Simulation summary

HSE06 run on Zn6S2Se3Te (Cm, #8), selenium-site phosphorus (PSe) (site 2 of 3), 1 out of 9 finished: calculated maximum gap around the Fermi energy = 2.050 eV, calculated gap between the highest occupied and lowest unoccupied levels = 0.000 eV
TASK run on Sn4GeSe10 (P-3m1, #164) finished: calculated maximum gap around the Fermi energy = 0.728 eV, calculated gap between the highest occupied and lowest unoccupied levels = 0.728 eV
DD-PBE0 run on SrB2S4 (P2/m, #10), sulfur-site arsenic (AsS) (site 1 of 2), 1 out of 16 (remark: doubtful) finished: calculated maximum gap around the Fermi energy = 1.660 eV
HSE06 run on strontium zirconium oxide (Sr4Zr4O11) (P1, #1), zirconium-site tantalum (TaZr) (site 4 of 4), 1 out of 8 finished: calculated maximum gap around the Fermi energy = 3.166 eV, calculated gap between the highest occupied and lowest unoccupied levels = 0.000 eV
rev-vdW-DF2 run on indium aluminum arsenide (In2Al5As7) (Cm, #8) finished: calculated maximum gap around the Fermi energy = 1.115 eV, calculated gap between the highest occupied and lowest unoccupied levels = 1.115 eV
PBEsol run on KCdN3O6 (R3, #146), neutral nitrogen vacancy (VN), 33-site supercell (remark: doubtful) finished: calculated maximum gap around the Fermi energy = 0.819 eV
r2SCAN0 run on calcium ruthenium oxide (Ca3RuO6) (R-3, #148) (remark: doubtful: the cells may be in different spin or electronic states, so their differences needn't come from the stated change) finished: calculated maximum gap around the Fermi energy = 1.566 eV, calculated gap between the highest occupied and lowest unoccupied levels = 1.566 eV, largest atomic spin magnetic moment = 1.923 Bohr magnetons
HSE06 run on magnesium vanadium oxide (MgV2O6) (C2/m, #12), vanadium-site niobium (Nb_V), 1 out of 12 (remark: doubtful: a label or description may not fit the structure that was computed) finished: calculated maximum gap around the Fermi energy = 4.177 eV, calculated gap between the highest occupied and lowest unoccupied levels = 4.177 eV
LDA run on GaPO2S2 (P1, #1), phosphorus-site antimony (SbP), 1 out of 6 finished: calculated maximum gap around the Fermi energy = 2.022 eV, calculated gap between the highest occupied and lowest unoccupied levels = 2.022 eV
DSH run on pyrite-type MgO2, oxygen-site selenium (SeO), 1 out of 32 finished: calculated maximum gap around the Fermi energy = 6.840 eV, calculated gap between the highest occupied and lowest unoccupied levels = 6.840 eV [measured: MgO2 (Pa-3): optical gap 4.41 eV (nanostructure, UV-Vis absorption)]
HSE06 run on indium aluminum nitride (In2Al3N5) (C2, #5), aluminum-site zinc (ZnAl) (site 1 of 2), 1 out of 9 finished: calculated maximum gap around the Fermi energy = 1.810 eV, calculated gap between the highest occupied and lowest unoccupied levels = 0.550 eV, net spin magnetic moment per cell = 1 Bohr magnetons, largest atomic spin magnetic moment = 0.282 Bohr magnetons
BLYP run on NiAs-type MgTe, magnesium-site phosphorus (PMg), 1 out of 24 finished: calculated maximum gap around the Fermi energy = 1.190 eV, calculated gap between the highest occupied and lowest unoccupied levels = 0.000 eV [measured: undoped MgTe (phase not stated): band gap 3.5 eV (approximate)]